Calculated properties

ordered SrS0.2Se0.8 (I4/mmm, tetragonal), under 2 GPa by HSE06 → calculated minimum vertical band gap 3.084 eV
Hf2Lu2O5Se2 (I4/mmm, tetragonal) by DD-RSH-CAM → calculated minimum vertical band gap 3.740 eV
CdS5SeZn5 (P3m1, trigonal) by MVS → calculated minimum vertical band gap 2.413 eV
ordered SrZr0.5Ti0.5O3 (C2/m, monoclinic) by HSE06 → calculated minimum vertical band gap 4.225 eV
Au2MgS4 (I41/a, tetragonal) by HSE06 → calculated minimum vertical band gap 1.561 eV
HfSe2 (P63mc, hexagonal) by rVV10 → calculated minimum vertical band gap 1.398 eV; vs measured: HfSe2 (1T, P-3m1): smallest direct gap = 2.02 eV (reflectivity)
r-BN (R3m, rhombohedral), -1.5% uniaxial deformation along [11-20] by TPSSh → calculated minimum vertical band gap 5.709 eV; vs measured: BN (hexagonal (h-BN), P63/mmc): smallest direct gap = 6.4 eV (film, 300 K, photocurrent spectroscopy)
CGaNSi (P3m1, trigonal), constrained to the AlSiCN lattice by SCAN → calculated minimum vertical band gap 3.716 eV
ordered Cs1.5Rb0.5NaAs (P3m1, trigonal), constrained to the Cs3RbNa2P2 lattice by B3PW91 → calculated minimum vertical band gap 1.310 eV
AgCdInSe3 (Cm, monoclinic) by GW (G0W0@r2SCAN) → calculated minimum vertical band gap 0.574 eV
F6PbRb2Zn (Fm-3m, cubic), under 2.5 GPa by r2SCAN+rVV10 → calculated minimum vertical band gap 5.213 eV
AgI2Tl (I4/mcm, tetragonal), under 3 GPa by HSE06 → calculated minimum vertical band gap 1.798 eV
BeH2 (I-42d), -1.2% uniaxial strain along [100] by PBEsol → calculated minimum vertical band gap 5.212 eV
As5BGa4 (R3m, rhombohedral) by HSE06 → calculated minimum vertical band gap 0.629 eV
GeLiNO (Pmmn, orthorhombic) by HSE06 → calculated minimum vertical band gap 3.385 eV
Cd2Mg5Se7 (R3m, rhombohedral) by Hartree-Fock → calculated minimum vertical band gap 8.738 eV
Cl6GeKTl (F-43m, cubic), constrained to the CsKGeCl6 lattice by HSE06 → calculated minimum vertical band gap 3.606 eV
ordered Cs0.5Rb0.5VN2 (F-43m, cubic), -1% uniaxial deformation along [110] by AM05 → calculated minimum vertical band gap 0.514 eV
AgH6RhTl2 (P-3m1, trigonal) by evGW0@r2SCAN → calculated minimum vertical band gap 2.889 eV
ordered Mg0.75Cd0.25Se (R-3m, rhombohedral) by revPBE0+SOC → calculated minimum vertical band gap 2.994 eV
Al4As3Ga2P3 (Pmm2, orthorhombic) by LDA → calculated minimum vertical band gap 1.225 eV
AlBGa3P5 (R3m, rhombohedral), -0.75% uniaxial deformation along [11-20] by r2SCANh → calculated minimum vertical band gap 1.559 eV, E_strained − E_unstrained 0.504 meV atom⁻¹, stress along the uniaxial loading direction (positive for tension) -1.165 GPa
Al2Ga2N3P (Cmm2, orthorhombic), (001)-plane biaxial strain: +1.5% by PBEsol → calculated minimum vertical band gap 0.288 eV
GeSSe (I212121, orthorhombic) by M06-2X → calculated minimum vertical band gap 5.719 eV
KSbSr (F-43m, cubic) by GW (G0W0@HSE06) → calculated minimum vertical band gap 2.644 eV
ordered Mg0.75Zn0.25Se (Amm2, orthorhombic), (010)-plane biaxial strain: -2% by PBEsol → calculated minimum vertical band gap 2.088 eV
CaMoO4 (Cmcm, orthorhombic), constrained to the SrMoO4 lattice by HSE06 → calculated minimum vertical band gap 5.394 eV; vs measured: unstrained CaMoO4 (I41/a): band gap = 3.87 eV (powder, optical band gap)
AuCaSbSr (F-43m, cubic), +0.75% uniaxial deformation along [100] by PBEsol → calculated minimum vertical band gap 0.442 eV
CaO3Sn (Cmcm, orthorhombic), +2% uniaxial deformation along [100] by QSGW → calculated minimum vertical band gap 5.425 eV
palmierite-type O8Sr3V2, (0001)-plane biaxial strain: -2.4% by DD-RSH-CAM → calculated minimum vertical band gap 7.420 eV; vs measured: unstrained O8Sr3V2 (R-3m): band gap = 3.75 eV (powder, UV-vis diffuse reflectance)
Ba2O6PdTi (Fm-3m, cubic), constrained to the Ba2ZrPdO6 lattice by HSE06 → calculated minimum vertical band gap 1.716 eV
HfO6Sc2Sr (R3, rhombohedral) by HISS → calculated minimum vertical band gap 7.320 eV, shear modulus (VRH average) 78.49 GPa, isotropic Young's modulus in the Voigt–Reuss–Hill (VRH) scheme 202.9 GPa, C11 306.5 GPa, C12 139.8 GPa, C13 93.77 GPa